formula; space group; system; functional; remark; result; experiment
InVCSn; P3m1, No. 156; -; PET-OMat-S (machine-learned potential); -; "second-order elastic constant C44 16.54 GPa; Voigt-Reuss-Hill Poisson ratio ν_VRH 0.392; polycrystalline longitudinal sound velocity 3.609 km/s; transverse wave speed cT in a polycrystalline solid 1.521 km/s; elastic-constant Debye temperature TD 187.9 K"; -
Fe3Pt4Ni5; Pmmm, No. 47; +1.2% axial strain in the [001] direction; PBEsol; -; "longest Pt–neighbour distance in the first coordination sphere 2.698 Å; mean transverse normal strain -0.430 %"; -
RuCuAl; F-43m; -; PET-MAD-S 1.6 (machine-learned potential); -; "polycrystalline longitudinal sound velocity 4.755 km/s; transverse wave speed cT in a polycrystalline solid 0.945 km/s; elastic-constant Debye temperature TD 130.9 K"; -
HfZr2TiO8; P-4m2, No. 115; -; r2SCAN; doubtful: it includes the strain energy of another functional's geometry; ΔEf -3.62 eV per atom; -
trigonal selenium; -; -; PBE; doubtful; mean atomic volume 28.9 Å3/atom; volume = 27.26 Å³/atom (diffraction)
W2Mo2Se7Te; Pm; -; HSE03; -; theoretical direct band gap 1.432 eV; -
SnSi2O6; C222, No. 21; -; LAK; -; theoretical direct band gap 3.876 eV; -
CsCl-type lithium auride; -; -; SCAN; -; "density of states within about 0.2 eV of the Fermi energy 0.211 states/eV per atom; ⟨vF⟩ 9.426 10⁵ m/s"; -